DFT results

According to hybrid DFT (HSE06), Ga3CuSb2Se2 in #115 (keeping the CuGa3As2Se2 lattice) has a calculated smallest direct gap of 0.701 eV.

At the HLE16 level, ordered Cs0.75Rb1.25S in #6 shows a calculated smallest direct gap of 3.554 eV.

At the MS1 level, 3R-WS2 in R3m shows a calculated smallest direct gap of 1.986 eV. Experimentally, it has a smallest direct gap of 2.06 eV (3R, 77 K, A exciton transition energy, exciton binding not added).

At the hybrid DFT (HSE06) level, ordered Mg0.4Cd0.4Zn0.2Se in #44 shows a calculated smallest direct gap of 2.366 eV.

According to M08-HX, InBiSb2S6 in #160 has a calculated smallest direct gap of 3.208 eV.

At the vdW-DF2 level, SnKClI2 in #11 shows a calculated smallest direct gap of 2.258 eV.

At the hybrid DFT (HSE06) level, SnK2Cl2I4 in #12 shows a calculated smallest direct gap of 1.726 eV and a directional harmonic mean hole mass ⟨1/mh*⟩⁻¹ of 0.928 mₑ.

According to v2-sregTM, ordered Mg0.25Hg0.5Zn0.25Te in #156 has a calculated smallest direct gap of 0.415 eV.

At the DFT-PBEsol level, MgV2O6 in C2/m (-2.4% biaxial strain in the (010) plane) shows a calculated smallest direct gap of 2.723 eV.

At the hybrid DFT (HSE06) level, Pb5S4Se in I4/mmm shows a calculated smallest direct gap of 0.793 eV and a directional harmonic mean hole mass ⟨1/mh*⟩⁻¹ of 0.147 mₑ.

At the M06-SX level, chalcopyrite ZnSiN2 shows a calculated smallest direct gap of 5.099 eV.

According to RS-DDH, Cs2KAlCl6 in Fm-3m has a calculated smallest direct gap of 7.879 eV.

According to N12-SX, SnGe7Si4 in #1 has a calculated smallest direct gap of 1.079 eV.

According to hybrid DFT (HSE06), BeHgMgS3 in #44 has a calculated smallest direct gap of 2.594 eV.

According to GW (G0W0 from r2SCAN), kesterite-type SnZnCu2Se4 (under an applied pressure of 3 GPa) has a calculated smallest direct gap of 0.370 eV. In the lab, SnZnCu2Se4 (I-4) at ambient pressure shows a band gap of 1.0 eV (direct).

According to hybrid DFT (HSE06), InN in #216 ([111] axis strained uniaxially by +2.4%) has a calculated smallest direct gap of 0.379 eV. Measurements on unstrained InN (zincblende, F-43m) find a band gap of 0.61 eV (direct).

At the B3LYP level, ZrP2O6F2 in #164 ((0001) in-plane biaxial strain of +1%) shows a calculated smallest direct gap of 6.194 eV.

At the r2SCAN+D3(BJ) level, HfZrPtS6 in P3m1 (+2.25% biaxial strain in the (0001) plane) shows a calculated smallest direct gap of 1.416 eV.

According to B3PW91, ordered Mg0.5Cd0.5S in #115 has a calculated smallest direct gap of 3.317 eV.

At the LC-ωPBE level, greenockite (CdS) ([0001] axis strained uniaxially by -1%) shows a calculated smallest direct gap of 7.087 eV. Measurements on unstrained CdS (wurtzite, P63mc) find a band gap of 2.42 eV (at Γ).

According to hybrid DFT (HSE06), NbBiO4 in #36 ([010] axis strained uniaxially by +1.5%) has a calculated smallest direct gap of 3.982 eV. Measurements on NbBiO4 (P-1) find an optical gap of 3.36 eV (at an unstated temperature, by diffuse reflectance, on a polycrystal).

According to MGGAC, CuGePS in #160 (shear strain of +1.12% between the [1-100] and [11-20] directions) has a calculated smallest direct gap of 0.603 eV.

At the HISS level, In7PAs6 in R3m (+2% uniaxial strain along [11-20]) shows a calculated smallest direct gap of 0.798 eV, a strain-induced change in total energy of 3.113 meV/atom and a uniaxial stress (tension positive) of 1.807 GPa.

At the mBEEF level, Cs2GeCl2Br2 in #139 shows a calculated smallest direct gap of 2.068 eV.